In experiments on SiC (F-43m), the smallest direct gap is 6.0 eV (cubic, 300 K). 3C-silicon carbide [#216] was studied in hybrid DFT (HSE06), where its calculated smallest direct gap equals 5.849 eV. Al3AsSb2 [#119] (-3.6% (001) biaxial strain, out-of-plane dimension fixed) was studied in DFT (r2SCAN), where its energy relative to the unstrained cell equals 33.35 meV/atom and its mean in-plane stress, positive in tension equals -5.889 GPa. Within PET-OMat-S (machine-learned potential), Sc4Au3In [R-3m] (at 4.5 GPa) is found to have a volume of 19.6 Å³ per atom. Within SevenNet-l3i5 (machine-learned potential), Ta2V3C2N3 [P3m1] is found to have an elastic constant C44 of 96.14 GPa, a Poisson's ratio (Hill average) of 0.349, a longitudinal speed of sound in a polycrystal of 7.276 km/s, a transverse speed of sound in a polycrystal of 3.500 km/s and an elastic Debye temperature of 544.8 K. As measured, LaVO4 (P21/c) has a volume of 13.91 Å³/atom (diffraction). Within SevenNet-0+D3(BJ) (machine-learned potential), tetragonal LaVO4 [I41/amd] is found to have a volume of 15.3 Å³ per atom. Bi2Sb4As3Se3 [P-1] was studied in hybrid DFT (HSE06), where its formation energy equals 0.02 eV per atom. Within DFT (r2SCAN), NiAuIn [Imma] is found to have a lattice constant a of 5.530 Å, a lattice constant b of 6.640 Å, a lattice constant c of 5.980 Å, a density of 11.21 g/cm³ and a mean distance to the nearest neighbour of 2.627 Å. Sc3Hf2AlRh6 [#71] (biaxial ε∥ = -2.4%, (010) plane) was studied in v2-sregTM, where its calculated band gap equals 0.00 eV. Within TPSS, LiScS2 [#141] (remark: doubtful: it includes the strain energy of another functional's geometry) is found to have a formation energy of -1.85 eV per atom. Within DFT (PBEsol), TaW2Ti2 [#139] is found to have a resistivity times mean free path, ρλ (in the basal plane) of 5.323 10⁻¹⁶ Ω m², a resistivity times mean free path, ρλ (along c) of 11.70 10⁻¹⁶ Ω m², a Poisson's ratio (Hill average) of 0.379, a longitudinal speed of sound in a polycrystal of 4.378 km/s, a transverse speed of sound in a polycrystal of 1.935 km/s and an elastic Debye temperature of 256.7 K. ScVN2 [#166] (at the lattice parameters of ScTiN2) was studied in DFT (r2SCAN), where its mean distance to the nearest neighbour equals 2.152 Å and its mean distance from the V site to its 6 nearest neighbours equals 2.126 Å. ZrZnSn [#194] was studied in DFT (PBEsol), where its lowest optical phonon at the zone centre (negative if imaginary) equals 47.85 cm⁻¹. GaAl6Sb7 [R3m] was studied in PET-OMat-S (machine-learned potential), where its elastic constant C44 equals 24.85 GPa, its Poisson's ratio (Hill average) equals 0.259, its Vickers hardness (empirical estimate) equals 4.222 GPa, its longitudinal speed of sound in a polycrystal equals 4.491 km/s, its transverse speed of sound in a polycrystal equals 2.562 km/s and its elastic Debye temperature equals 272.3 K. Within rev-vdW-DF2+U, iron(II) pyrophosphate [#12] is found to have a largest spin moment on one atom of 3.836 μB. Within PBEsol+DMFT, NbPt4 [#87] is found to have a largest lasting moment of a d shell in the paramagnet of 0.077 μB, a largest instantaneous moment of a d shell of 1.703 μB and a mass enhancement of the quasiparticles of 1.019. LiGaSe2 [I-42d] was studied in rSCAN, where its formation energy equals -1.06 eV per atom. Within SCAN, ScGaAl [P-6m2] is found to have a density of states within about 0.2 eV of the Fermi level of 0.359 states/eV per atom and a mean Fermi velocity of 5.887 10⁵ m/s. Within DFT (PBEsol), LuBiO4 [#15] is found to have a formation energy of -2.05 eV per atom. Sr2Ca2SbBiO [I4mm] (-2% uniaxial strain along [001]) was studied in DD-r2SCANH, where its calculated smallest direct gap equals 1.877 eV. Measurements on V2O5 (Pmmn) find a volume of 12.91 Å³/atom (diffraction). Within CHGNet 0.3.0+D3(BJ) (machine-learned potential), beta-vanadia is found to have a volume of 11.2 Å³ per atom. Ba2CaSnSe3S [#6] was studied in DFT (PBEsol), where its lowest optical phonon at the zone centre (negative if imaginary) equals 45.48 cm⁻¹. kesterite Ag2ZnSiSe4 was studied in MS-PBEl, where its volume equals 24.5 Å³ per atom. Within DFT (r2SCAN), LiHgSBr [P3m1] is found to have a density of 5.090 g/cm³, a mean distance to the nearest neighbour of 2.501 Å, a lattice constant a of 4.227 Å, a lattice constant c of 6.736 Å and a mean distance from the Hg site to its 4 nearest neighbours of 2.620 Å. LaZnAuAg [#160] was studied in SevenNet-l3i5 (machine-learned potential), where its volume equals 22.6 Å³ per atom. AsSI [C2/m] was studied in r2SCAN+D3(BJ) (remark: without LO-TO splitting), where its highest zone-center phonon equals 374 cm⁻¹. Ba3AlO [#221] (at the lattice parameters of Ba3InO) was studied in hybrid DFT (HSE06), where its calculated band gap equals 0.00 eV. Ti2Ge2O7 [#12] (at the lattice parameters of Ti2Si2O7) was studied in hybrid DFT (HSE06) (remark: doubtful), where its calculated band gap equals 2.18 eV. Within hybrid DFT (HSE06), W2SiP [#99] is found to have an elastic constant C13 of 141.9 GPa, an elastic constant C33 of 510.5 GPa, an elastic constant C44 of 193.9 GPa, a Poisson's ratio (Hill average) of 0.205, a longitudinal speed of sound in a polycrystal of 6.359 km/s and a transverse speed of sound in a polycrystal of 3.872 km/s. Within DFT (r2SCAN), Pt2Cu3 [R-3m] (+1.2% biaxial strain in the (0001) plane) is found to have a lattice constant a of 2.725 Å, a lattice constant c of 31.34 Å, a density of 14.36 g/cm³, a mean distance to the nearest neighbour of 2.580 Å, a shortest distance from Pt to its first shell of neighbours of 2.643 Å and a longest distance from Pt to its first shell of neighbours of 2.725 Å. NbNi2 [#191] was studied in DFT (PBEsol), where its formation energy equals -0.17 eV per atom. ZnZr2Ti [#123] was studied in PET-MAD-S 1.6 (machine-learned potential), where its formation energy equals -0.12 eV per atom. VRh [#65] (biaxial ε∥ = +4.5%, (100) plane) was studied in vdW-DF, where its density of states within about 0.2 eV of the Fermi level equals 0.860 states/eV per atom, its mean Fermi velocity equals 2.407 10⁵ m/s, its energy relative to the unstrained cell equals 48.73 meV/atom and its mean in-plane stress, positive in tension equals 11.57 GPa.